First-principles data

At the PET-OMat-S (machine-learned potential) level, PbGe2Si5 (P3m1) shows a wavenumber of the lowest-lying optical phonon at the Brillouin zone centre (negative if imaginary) of 35.08 cm-1. According to r²SCAN, WRu2Ni (P4/mmm) (uniaxial ε_[001] = +2%, ε⊥ = 0) (remark: doubtful: differences from other cells or methods may come from unequal k-meshes, smearings or other settings; without LO-TO splitting) has a highest optical phonon frequency at Γ of 225 cm-1. According to HSE06+D3, trigonal Se (P3121) (-2.25% biaxial strain in the (10-10) plane) has a c of 4.790 Å, a theoretical density of 4.488 g/cm^3, a mean nearest-neighbour (NN) spacing of 2.342 Å, a minimum first-shell coordination distance d_min of Se of 2.341 Å and a maximum distance from Se to its first-shell neighbors of 2.343 Å. In experiments on unstrained Se (P3121), a = 4.366, c = 4.954 Å (diffraction) and the density is 4.82 g/cm³ (298 K). At the HSE06+D3(BJ) level, TiZr2Se3S3 (P1) shows a computed E_gap of 0.60 eV. At the BEEF-vdW level, Ta2Cu2In (I4/mmm) shows a mean atomic volume of 17.4 A^3/atom. According to SG4, BeZnS2 (P-4m2) has an E_form of -0.85 eV per atom. According to MACE-MPA-0 (machine-learned potential), CaBi2SnO6 (R3) has an elastic modulus C44 of 29.11 GPa, a Voigt-Reuss-Hill Poisson ratio ν_VRH of 0.364, a longitudinal sound speed in the polycrystalline material of 3.851 km s⁻¹, a polycrystalline transverse sound velocity of 1.783 km s⁻¹ and a Debye temperature from elastic wave velocities of 240.8 K. According to DD-r2SCANH, gurimite (Ba3V2O8) ((0001)-plane biaxial strain: -1.5%) has a computed Eg^dir of 6.850 eV. As measured, unstrained Ba3V2O8 (R-3m) has an optical gap of 3.57 eV (powder, diffuse reflectance edge). According to optB86b-vdW, HfPS (P4/nmm) has a wavenumber of the lowest-lying optical phonon at the Brillouin zone centre (negative if imaginary) of 73.39 cm-1. According to GW (G₀W₀@PBEsol), B-type Sc2O3 has a computed Eg^dir of 5.829 eV. In experiments on Sc2O3 (Ia-3), the band gap is 6.0 eV (approximate). According to PBEsol, InTe (Fm-3m) (+4.5% shear strain between [001] and [110]) (remark: without LO-TO splitting) has a highest optical phonon frequency at Γ of 91 cm-1. At the HSE06 level, Hf3TiIn (Imm2) (uniaxial strain ∥ [100]: +2%) shows a DOS within ~0.2 eV of EF of 0.583 states/eV per atom, a strain energy of 2.430 meV per atom and a uniaxial stress σ (positive in tension) of 1.794 GPa. According to PBEsol, Li6AsBi (P-6m2) (remark: doubtful: the gap is so narrow that the bands may be inverted) has an electron band mass of 0.27 m_0. According to r²SCAN, Ag2P2O7 (C2/m) (strained +3.38% in shear between [001] and [010]) (remark: without LO-TO splitting) has a highest optical phonon frequency at Γ of 1111 cm-1. At the N12 level, HfAgZn4 (P4/mmm) shows a DOS within ~0.2 eV of EF of 0.369 states/eV per atom. According to PBEsol, Ga2Al3As3Sb2 (Imm2) (+3% biaxial strain in the (001) plane, other dimensions held) has a wavenumber of the lowest-lying optical phonon at the Brillouin zone centre (negative if imaginary) of 52.09 cm-1.